Computed values

[vdW-DF-cx] vanadium selenide V3Se2 (space group I4/mmm), on the lattice of Nb3Se2: computed band gap = 0.00 eV
[OFR2] V-Ni-Pt-Pd compound V2Ni2PtPd (space group Pmm2), -0.5% biaxial strain in the (100) plane: computed band gap = 0.00 eV
[DFT (LDA)] LaHS2 (space group P21/m): computed band gap = 2.35 eV
[DSH] tetragonal yttrium niobate (space group I41/a): computed band gap = 6.47 eV [measured: YNbO4 (monoclinic fergusonite, C2/c): band gap 4.55 eV (powder, UV-vis diffuse reflectance)]